Simulation summary

| formula | space group | case | theory | remark | result | expt. |
|---|---|---|---|---|---|---|
| orthorhombic NiTlY | Pmma | (001)-oriented surface, no spin | r²SCAN | - | work function φ 4.2 eV | - |
| tetragonal GaN$_{3}$Ra$_{3}$ | P4/mmm | (210)-oriented surface | r²SCAN | - | γ$_{surf}$ 0.4 J/m^2 | - |
| trigonal AlIn$_{3}$S$_{5}$Se | P3$_{1}$ | - | HSE | - | calculated band gap 2.8 eV | - |
| rhombohedral ordered CaSe$_{0.5}$S$_{0.5}$ | R-3m | - | r2SCAN+rVV10 | - | ρ 3.25 g cm⁻³; cohesive energy 4.92 eV/atom | - |
| trigonal ordered Ge$_{0.025}$Si$_{0.975}$C | P3m1 | - | r²SCAN | - | magnetization M 0.0 μB/atom | - |
| La17GdO24Cl6 | P2/m | - | r²SCAN | - | lowest zone-center optical phonon frequency -32 1/cm | - |
| Al12O17 | R3m | - | r²SCAN | - | ρ 3.18 g cm⁻³; decomposition energy ΔE$_{d}$ (compound minus competing phases) 125 meV atom⁻¹; cohesive energy 6.26 eV/atom | - |
| tetragonal Br$_{2}$Cl$_{14}$CsMg$_{5}$Rb$_{5}$ | I4mm | no spin | r2SCAN+rVV10 | - | formation energy per atom -2.2 eV/atom | - |
| monoclinic S$_{5}$Y$_{2}$Zn$_{2}$ | C2/c | - | r²SCAN | - | ρ 3.73 g cm⁻³; decomposition energy ΔE$_{d}$ (compound minus competing phases) 90 meV atom⁻¹; cohesive energy 4.56 eV/atom | - |
| cubic F$_{18}$Hg$_{3}$Y$_{4}$ | I-43m | - | r²SCAN | - | K$_{0}$ 97 GPa | - |
| monoclinic Al$_{3}$Ge$_{2}$LiNa$_{6}$O$_{12}$ | P2/m | - | r²SCAN | - | modulus of elasticity in shear 93 GPa; elastic modulus 227 GPa | - |
| triclinic Cu$_{21}$IrMg$_{14}$Rh$_{6}$ | P1 | - | RPBE | +2.09 eV and +2.18 eV on other faces | RPBE adsorption energy of C 2.71 eV | - |
| oP10-chromium tetraboride | - | - | r²SCAN | - | ρ 4.34 g cm⁻³; decomposition energy ΔE$_{d}$ (compound minus competing phases) -61 meV atom⁻¹; cohesive energy 5.92 eV/atom; N(E$_{F}$) 0.07 per eV per atom | density = 4.25 g/cm³ (theoretical density) |
| Pt5Ag | Pmmn | - | r²SCAN | - | average volume per atom 16 Å3/atom | - |
| monoclinic GaITe | P2$_{1}$/c | - | r2SCAN+D4 | - | formation energy per atom -0.5 eV/atom | - |
| langasite-type lanthanum gallogermanate | - | (10-10)-oriented surface | r²SCAN | - | γ$_{surf}$ 1.1 J/m^2 | - |
| cubic La$_{4}$MgNi | F-43m | - | GGA-PBEsol | - | ρ 6.16 g cm⁻³; N(E$_{F}$) 1.03 per eV per atom | - |
| orthorhombic silver aluminium sulfide | Pna2$_{1}$ | - | r2SCAN+rVV10 | - | K$_{0}$ 72 GPa | - |
| trigonal Ge$_{3}$O$_{8}$Ti | P3$_{1}$21 | - | HSE | - | average volume per atom 15 Å3/atom | - |
| monoclinic Hf$_{4}$In$_{4}$Nb$_{2}$Pt$_{6}$SbSn | C2 | - | r²SCAN | - | calculated band gap 0.0 eV | - |
| trigonal B$_{8}$Hf$_{4}$InPbTa$_{2}$ | P3m1 | - | r²SCAN | - | average volume per atom 13 Å3/atom | - |
| monoclinic Ca$_{9}$Ge$_{2}$S$_{8}$ | P2 | - | r²SCAN | - | formation energy per atom -2.1 eV/atom | - |
| RbLiMg2Al2V4Si16O48 | P-1 | - | r²SCAN | - | average volume per atom 13 Å3/atom | - |
| orthorhombic Cd$_{2}$ClF$_{4}$H$_{4}$N | Pmmn | - | r²SCAN | - | formation energy per atom -1.6 eV/atom | - |
| orthorhombic BCuS$_{2}$ | Pna2$_{1}$ | - | HSE | - | calculated band gap 3.3 eV | BCuS2 (I-42d): band gap = 3.61 eV (powder, UV-Vis diffuse reflectance) |
| orthorhombic B$_{3}$NiW$_{3}$ | Cmcm | - | r2SCAN, with the LDA for the positron | - | lifetime of delocalized positrons in the perfect lattice 90 ps | - |
| Bi2Se3 | P-31c | - | vdW-DF3-opt2 | - | formation energy per atom -0.4 eV/atom | Bi2Se3 (R-3m): formation enthalpy = -145.5 kJ/mol (298.15 K, selected average of experimental determinations) |
| trigonal GaSi$_{5}$V$_{3}$ | P3$_{1}$21 | - | r²SCAN | - | modulus of elasticity in shear 147 GPa; elastic modulus 346 GPa | - |
| VMo | Pm-3m | (110) surface | r²SCAN | - | work function φ 4.7 eV | - |
| Ca39RuO40 | P4/m | - | r²SCAN | - | ρ 3.51 g cm⁻³; decomposition energy ΔE$_{d}$ (compound minus competing phases) 20 meV atom⁻¹; cohesive energy 5.66 eV/atom | - |
| monoclinic Ba$_{5}$F$_{36}$GeK$_{6}$Li$_{5}$RbZn$_{6}$ | Cm | - | G0W0 with spin-orbit coupling | - | calculated band gap 7.4 eV | - |
| half-Heusler NiSiZr | - | - | r²SCAN | - | magnetization M 0.0 μB/atom | - |